1. Al₂Au₂Y in I4/mmm: MACE-MPA-0 (machine-learned potential) enthalpy of formation -0.7 eV atom⁻¹
2. cubic SnBaO₃: vdW-DF theoretical widest band gap in the vicinity of the Fermi level 0.696 eV, theoretical HOMO-LUMO energy gap ΔE_HL 0.696 eV; vs measured: band gap 3.15 eV (powder, diffuse reflectance)
3. Ge₂PtSe₂Te₂, Ga(Ge) in a sheet, 1 of 10 replaced: DFT-HSE06 (remark: doubtful) IP 5.9 eV
4. RuB, (11-20) film, about 7 Å thick: DFT-HSE06 density of states N(E) averaged over approximately E_F ± 0.2 eV 0.249 states/eV per atom
5. FeMoBaP₂ in I4̄m2: DFT-r2SCAN density of states N(E) averaged over approximately E_F ± 0.2 eV 0.396 states/eV per atom, electron spin polarization in an energy window around E_F -33.09 %, largest on-site spin moment 2.382 μ_B
6. La₂SrS₂F₄ in I4/mmm, Bi(S), 1 of 8 replaced: DD-r²SCANH theoretical widest band gap in the vicinity of the Fermi level 1.808 eV, theoretical HOMO-LUMO energy gap ΔE_HL 1.808 eV, M_tot per cell 1 μ_B, largest on-site spin moment 0.450 μ_B
7. Pb₃O₄ in P4₂/mbc, Sb(Pb) (6-fold site), 1 of 12 replaced: DFT (LDA) (remark: doubtful: it includes the strain energy of another functional's geometry) energy of substitution -1.6 eV
8. Y3BiTe2 in C2/m, La substituting for Y (site 2 of 2), 1 in 15: BEEF-vdW density of states N(E) averaged over approximately E_F ± 0.4 eV 0.481 states/eV per atom
9. IrFe₂Zr₃ in P4/mmm: DFT (LDA) magnetic moment per atom 0.2 Bohr magnetons per atom
10. BiIn₂NiPd in P3m1: MACE-MPA-0 (machine-learned potential) bulk modulus 75 GPa
11. Hg₅Cd₃Te₈ in Cm: DFT-HSE06 theoretical widest band gap in the vicinity of the Fermi level 0.396 eV, theoretical HOMO-LUMO energy gap ΔE_HL 0.396 eV
12. RhRb₃H₆ in Fm3̄m: MS0 conduction-band effective mass 0.58 m₀
13. La2YScO6 in Pm, Sr substituting for La (site 2 of 2), 1 in 8: DFT-PBEsol cell length a 5.888 Å, unit-cell parameter b 3.861 Å, lattice parameter c 6.303 Å, average bond length at the dopant site (7 nearest neighbors) 2.561 Å, volume change per atom -0.796 %
14. In₅Ag₂ in I4/mmm, Cd(In) (site 2 of 3), 1 of 25 replaced: MS-B86bl (remark: doubtful: it includes the strain energy of another functional's geometry) energy of substitution 0.0 eV
15. wurtzite CdO(112̄0) slab in P6₃mc, d_slab = 7.2 Å: DFT-r2SCAN (remark: doubtful: it includes the strain energy of another functional's geometry) surface energy γ 1.0 J m-2; vs measured: CdO (Fm-3m): mean surface energy 0.5 J/m² (rough surface enthalpy from heat of dissolution of powder, heat of solution calorimetry)
16. NiIrY₂(010) slab in Amm2, d_slab = 11.6 Å: DFT-PBEsol electron work function 3.4 eV
17. Pb4SSe3 in C2/m, (010) surface, 6.4 Å film: SCAN E_vac − E_CBM 4.4 eV
18. AlGa₃Mg₂O₈ in C2/m, V(O)⁰ (next to 2 Ga and 2 Mg), cell size N_atoms = 28: optB88-vdW theoretical widest band gap in the vicinity of the Fermi level 1.629 eV, theoretical HOMO-LUMO energy gap ΔE_HL 1.629 eV
19. Ga₃InTe₃Se in P3m1, Hg(Ga) (site 1 of 3), 1 of 12 replaced: SevenNet-0+D3(BJ) (machine-learned potential) energy of substitution 0.8 eV
20. Ga₅Rh₂ in C2/c: DFT-PBEsol enthalpy of formation -0.5 eV atom⁻¹
21. Y2PdGe2 in P4/mbm, neutral Pd-on-Y antisite, 30-atom cell, from the pure elements: DFT-r2SCAN formation energy 2.0 eV
22. Al₇Ni in Fm3̄m, Zn(Al) (next to 12 Al), 1 of 28 replaced: DFT-r2SCAN density of states N(E) averaged over approximately E_F ± 0.4 eV 0.421 states/eV per atom
23. GeBiTe₃ in P1̄, Ga(Ge), 1 of 6 replaced: DFT-HSE06 energy of substitution -0.9 eV
24. FeLaO₃ in Pnma, Br(O) (5-fold site), 1 of 24 replaced: DFT-PBEsol (remark: doubtful) M_tot per cell 23.99 μ_B
25. AlCoFe₂(110) slab in F4̄3m, d_slab = 8.0 Å: DFT-PBEsol magnetic moment per atom 1.4 Bohr magnetons per atom
26. Cs2ThH2S4 in P-1, (110) surface, 9.8 Å film: MACE-MPA-0 (machine-learned potential) surface energy γ 0.3 J m-2
27. Sn₃AlCu₁₂ in P6̄m2: DFT-r2SCAN atomic volume 14 Å^3/atom
28. Sc5SnBi4 in I4/m: BEEF-vdW (remark: doubtful: it includes the strain energy of another functional's geometry) enthalpy of formation -0.6 eV atom⁻¹
29. Sc₂PBi in R3̄m, V(P)⁰, 28-atom supercell, elemental reference states: r²SCAN+D3(BJ)-ATM formation energy 4.3 eV
30. PdYMg, (001) film, approximately 13 Å thick, indexed in the unit cell of the ordered structure: DFT-r2SCAN density of states N(E) averaged over approximately E_F ± 0.2 eV 0.734 states/eV per atom
31. Sc2AsSb in P4/mmm: DFT-PBEsol elastic stiffness coefficient c33 188.3 GPa, elastic stiffness coefficient c44 31.14 GPa, Poisson's ratio from the Hill-averaged bulk and shear moduli 0.259, polycrystalline longitudinal sound velocity 5.154 km/s, polycrystalline shear wave velocity 2.938 km/s, Debye temperature from elastic wave velocities 345.9 K
32. Al₂Co₂Ti in I4mm: SOGGA density of states N(E) averaged over approximately E_F ± 0.2 eV 0.748 states/eV per atom